Calculated properties

Formula; Symmetry; Case; Functional; Remark; ω_max(Γ) [cm-1]; measured
C38H40Cl6N6O2S2; P-1; -; rVV10; without LO-TO splitting; 3113; -
Cr6IrRh; Pm-3; -; PET-OMat-S (machine-learned potential); without LO-TO splitting; 246; -
Ir3Pd2; I4/mmm; -; PET-OMat-S (machine-learned potential); without LO-TO splitting; 197; -
Ag2P2O7; C2/m; -; MACE-MPA-0 (machine-learned potential); without LO-TO splitting; 987; -
Hg2PbSiP4; I-4; -; GGA-PBEsol; without LO-TO splitting; 438; -
Ir4Ni3Ga; I4/mmm; -; MACE-MPA-0 (machine-learned potential); without LO-TO splitting; 237; -
GdAuOSe; P4/nmm; -; r²SCAN; without LO-TO splitting; 484; -
CO2; P4_2/mnm; external pressure of 2 GPa; r2SCAN+rVV10; without LO-TO splitting; 2369; CO2 (alpha-CO2 (cubic), Pa-3): highest zone-centre phonon = 2344 cm⁻¹ (film, 65 K, infrared transmission spectroscopy)
Pb3Cd2Se2Te3; R3m; -; PET-OMat-S (machine-learned potential); without LO-TO splitting; 136; -
LiZn2ScO4; I-42m; -; GGA-PBEsol; "doubtful; without LO-TO splitting"; 609; -
TiCrIr6; P4/mmm; -; SevenNet-l3i5 (machine-learned potential); without LO-TO splitting; 252; -
InGa4P2Bi3; Imm2; -; PET-MAD-S 1.6 (machine-learned potential); without LO-TO splitting; 330; -
LaGeTaO6; P4_2nm; -; GGA-PBEsol; without LO-TO splitting; 799; -
In2Al5Sb6As; R3m; -; PET-MAD-S 1.6+D3(BJ) (machine-learned potential); without LO-TO splitting; 334; -
ZrNbSi2Bi2; P4mm; -; r²SCAN; without LO-TO splitting; 329; -
Tl2MnF4; I4/mmm; -; WC; without LO-TO splitting; 385; -